Simulation summary

Calculations on CsKPtC2 (P2/m) (1 + 1 superlattice) with PBE (remark: doubtful: it includes the strain energy of another functional's geometry) yield an E$_{f}$ of -0.14 eV/atom.

With PBE+D3(BJ)-ATM, we obtain for rutile WO$_{2}$ a DOS within ~0.4 eV of E$_{F}$ of 0.276 states/eV per atom.

With PBEsol, we obtain for ordered Sn$_{0.5}$Ge$_{0.5}$S (Cmc2$_{1}$) an E$_{f}$ of -0.35 eV/atom.

Calculations on a two-dimensional crystal of VS$_{2}$ (2L, parallel, top-layer S over bottom-layer V) with LDA (remark: doubtful) yield an electron work function of 6.30 eV.

With PBEsol, we obtain for PdCo$_{4}$ (C2/m) a mean separation ⟨d⟩ between palladium and its 12 closest neighbors of 2.567 angstrom.

Calculations on HfTiTa2Nb2C6 (P3m1) (1 + 1 superlattice) with PBEsol yield a calculated density of 10.65 g/cm3, an average nearest-neighbour interatomic distance of 2.213 angstrom, an a-axis length of 3.147 angstrom, a c-axis lattice parameter of 15.39 angstrom, a mean separation ⟨d⟩ between hafnium and its 6 closest neighbors of 2.271 angstrom and a mean separation ⟨d⟩ between titanium and its 6 closest neighbors of 2.189 angstrom.

With HSE06@PBE, we obtain for a two-dimensional crystal of GeSe (remark: doubtful) an ionization potential of 6.50 eV.

Calculations on AgAlTe$_{2}$ (I$\bar{4}$2d) with LDA yield an atomic volume of 29.0 A^3/atom. When it is measured, the volume is 29.31 Å³/atom (diffraction).

Calculations on InMnO3 (P63/mmc) with PBEsol (remark: not the ground state) yield an atomic volume of 11.5 A^3/atom.

With PET-MAD-S 1.6 (machine-learned potential), we obtain for TaNbCN (P3m1) (1 + 1 superlattice) a bulk modulus B$_{0}$ of 259 GPa.

Calculations on a sheet of InGaS2 with LAK yield a calculated bandgap of 2.81 eV.

Calculations on ordered AlSb$_{0.25}$As$_{0.75}$ (P3m1) with B3PW91 yield a calculated bandgap of 1.68 eV.

Calculations on W$_{2}$ReMoSe$_{8}$ (P$\bar{6}$m2) (superlattice, 1/1 stacking) with r²SCAN+rVV10 yield a DOS within ~0.4 eV of E$_{F}$ of 0.187 states/eV per atom, a spin polarisation in the vicinity of the Fermi level of 53.78 % and a maximum local spin moment of 0.851 μ_B.

With PBEsol, we obtain for Ga4P2SbAs (Cm) (1 + 1 superlattice) an E$_{f}$ of -0.25 eV/atom.

Calculations on a two-dimensional crystal of WSTe with r²SCAN (remark: doubtful: it includes the strain energy of another functional's geometry) yield an E$_{f}$ of -0.40 eV/atom.

With LDA (VWN), we obtain for a sheet of VSSe (two layers, parallel, Se over S) a magnetic moment of 0.00 μB/atom.

Calculations on ordered Ta$_{0.5}$Nb$_{0.5}$MoS$_{4}$ (Pm) (superlattice, 1/1 stacking) with r²SCAN+D3(BJ) yield an E$_{f}$ of -1.17 eV/atom.

Calculations on IrPd (P4/mmm) (superlattice, 1/1 stacking) with LDA (VWN) yield a calculated bandgap of 0.00 eV.

Calculations on LiCuF$_{2}$ (P6$_{3}$/mmc) with PBE (remark: doubtful: it includes the strain energy of another functional's geometry) yield an E$_{f}$ of -1.83 eV/atom.

With r²SCAN, we obtain for a two-dimensional crystal of B$_{2}$S$_{2}$Te an electron work function of 3.70 eV.

With BLYP, we obtain for CrFeCN (P3m1) (superlattice, 1/1 stacking) a DOS within ~0.4 eV of E$_{F}$ of 0.741 states/eV per atom, a spin polarisation in the vicinity of the Fermi level of -5.43 % and a maximum local spin moment of 1.372 μ_B.

Calculations on MoWGe2Si2 (Cmm2) (2 + 2 superlattice) with PET-OMat-S (machine-learned potential) yield a Hill shear modulus of 138.3 GPa, a Hill-averaged Young's modulus of 331.3 GPa, a Poisson's ratio (Voigt–Reuss–Hill average) of 0.198, a longitudinal sound velocity v$_{l}$ (polycrystalline) of 6.318 km s⁻¹, a transverse elastic wave velocity in the polycrystal of 3.879 km s⁻¹ and a Debye temperature from elastic wave velocities of 522.9 K.

With PBE+D3(BJ), we obtain for a two-dimensional crystal of ordered InSe$_{0.5}$S$_{0.5}$ (180°-twisted bilayer, Se-on-In stacking) an interlayer binding energy of the bilayer of 0.289 J m⁻².

Calculations on a two-dimensional crystal of In$_{2}$Te$_{3}$ (bilayer, parallel stacking, Te over Te) with rVV10 yield a DOS within ~0.2 eV of E$_{F}$ of 0.453 states/eV per atom.